Calculated properties

crystal, space group, functional, remark, formation energy [eV atom⁻¹], observed
Au5Rb, P6/mmm, r²SCAN, -, -0.22, -
FeMn2CGa, P4/mmm, DFT-LDA, doubtful: it includes the strain energy of another functional's geometry, -0.13, -
V2CdMg2O8, P21/c, PBE+U, -, -2.50, -
Fe2RuBiO6, R3, r²SCAN, doubtful: it includes the strain energy of another functional's geometry, -1.32, -
ScInGeO, R-3m, GGA-PBEsol, -, -1.09, -
Li2Na2TeSe, R3m, DFT-LDA, -, -1.07, -
Mn2BiScO6, R3, PBE+U, -, -2.35, -
CdPbSSe, Pmm2, r²SCAN, -, -0.56, -
MnLiK2F6, Fm-3m, GGA-PBEsol, -, -2.75, -
Ru3O8, Cmmm, MACE-MPA-0 (machine-learned potential), -, -0.90, -
rubidium cadmium bromide, P63/mmc, GGA-PBEsol, -, -1.35, RbCdBr3 (Pnma): formation enthalpy = -727 kJ/mol (by solution calorimetry)
TaTiCSi, R3m, GGA-PBE, -, -0.59, -